First-principles data

ordered Rb₀.₅K₁.₅RuO₄ in P3̄m1, no. 164 was studied in r2SCAN, where its volume equals 19 Å3/atom. Ca₃Cu₂P₄Zn₂ in P3̄m1, no. 164 was studied in r2SCAN, where its volume equals 19 Å3/atom. In the lab, it shows a volume of 18.71 Å³/atom (diffraction). Within r²SCAN+rVV10, C₁₀H₉BrO₂ in P1̄, no. 2 is found to have a volume of 10 Å3/atom. In experiments on it, the volume is 10.37 Å³/atom (123 K, diffraction). Within r²SCAN+rVV10, Br₈CaPb₂Sn in P2/m, no. 10 is found to have a volume of 35 Å3/atom.